Calculations on TaB [Cmcm] with PET-MAD-S 1.6 (machine-learned potential) yield a volume of 11 Å³/atom. Experimentally, it has a volume of 11.21 Å³/atom (diffraction).

With DFT-r2SCAN, we obtain for NbPb$_2$N$_3$ [C2/c, No. 15] a mean electron mass of 0.63 m_e.

With DFT-PBEsol, we obtain for SrHg$_4$As$_2$ [R-3m, No. 166] (-0.8% uniaxial strain along [11-20]) a volume of 24 Å³/atom.

Calculations on Zn$_3$STe$_2$ [C222, No. 21] with DFT-r2SCAN yield a volume of 23 Å³/atom.

With DFT-PBEsol, we obtain for InAlB2P4 [I-42m] a volume of 17 Å³/atom.

Calculations on Si [C2/m, No. 12] with DFT-PBEsol yield a volume of 21 Å³/atom. Measurements on Si (Fd-3m) find a volume of 20.02 Å³/atom (300 K, diffraction).

Calculations on Sr$_2$SiCN$_4$ [C2/m, No. 12] (-0.8% biaxial strain in the (001) plane) with MACE-MPA-0 (machine-learned potential) yield a volume of 19 Å³/atom.

With DFT-HSE06, we obtain for InS [Pnnm, No. 58] (+0.5% uniaxial strain along [001]) a mean electron mass of 0.47 m_e. In experiments on unstrained InS (orthorhombic, Pnnm), the electron mass is 0.4 m_e.

With DFT (LDA), we obtain for RhHfLiGe [F-43m, No. 216] a Poisson's ratio (Hill average) of 0.301, a longitudinal speed of sound in a polycrystal of 5.037 km/s, a transverse speed of sound in a polycrystal of 2.686 km/s and an elastic Debye temperature of 368.4 K.

Calculations on AgTi [Pm-3m, No. 221] with WC yield a density of states within about 0.2 eV of the Fermi level of 0.922 states/eV per atom, a mean Fermi velocity of 2.901 10⁵ m/s, a spin polarisation near the Fermi level of -1.38 % and a largest spin moment on one atom of 0.680 μB.

With DFT-r2SCAN, we obtain for YScCu2O4 [P-3m1] (-3.6% biaxial strain in the (0001) plane) a volume of 13 Å³/atom.

With DFT-r2SCAN, we obtain for Y$_6$N$_5$F [C2/m, No. 12] (-2% biaxial strain in the (001) plane) a longest distance from N to its first shell of neighbours of 2.446 Å and a strain normal to the (001) plane of 1.122 %.

With DFT-r2SCAN, we obtain for Pt$_8$Co$_4$Fe [C2/m, No. 12] (at 8 GPa) a spin polarisation near the Fermi level of -42.25 % and a largest spin moment on one atom of 3.383 μB.

With DFT-PBEsol, we obtain for GaSr$_2$P$_2$O$_8$F$_2$ [P2$_1$/c, No. 14] a volume of 13 Å³/atom.

With DFT (LDA), we obtain for CuAu$_3$ [P2$_1$/m, No. 11] (remark: doubtful: it includes the strain energy of another functional's geometry) an energy relative to the Pmmn structure of -5.02 meV/atom.

Calculations on Fe2S3N [C2/m] (C2/m order with 0% unlike pairs) with DFT-HSE06 yield a calculated band gap of 0.0 eV.

With TASK, we obtain for anti-CdI2-type Ta$_2$C (+1.5% biaxial strain in the (11-20) plane) (remark: doubtful) a mean Fermi velocity of 4.738 10⁵ m/s.

Calculations on Ni$_4$ZrMg$_2$Ge [P4/mmm, No. 123] with DFT-HSE06 yield a calculated band gap of 0.0 eV.

With PBEsol+DMFT, we obtain for L12 PtFe$_3$ [Pm-3m, No. 221] (+1% biaxial strain in the (111) plane) a largest lasting moment of a d shell in the paramagnet of 2.239 μB and a largest instantaneous moment of a d shell of 2.625 μB.

With LDA+SOC, we obtain for S [R-3m, No. 166] a calculated band gap of 0.0 eV. Measurements on S (Fddd) find a band gap of 2.5 eV.

With SevenNet-0 (machine-learned potential), we obtain for LaNi4Ga2Al [R-3m] an elastic constant C44 of 23.32 GPa, a Poisson's ratio (Hill average) of 0.404, a longitudinal speed of sound in a polycrystal of 4.324 km/s, a transverse speed of sound in a polycrystal of 1.736 km/s and an elastic Debye temperature of 235.8 K.

Calculations on WV [Cmmm, No. 65] with DFT-HSE06 yield a calculated band gap of 0.0 eV.

With DFT (LDA), we obtain for AlNaSiS$_4$ [I-4, No. 82] a calculated smallest direct gap of 3.828 eV.

Calculations on BaLi4Sb2 [R-3m] (+4.5% shear strain between [0001] and [11-20]) with AM05 yield a calculated band gap of 0.4 eV.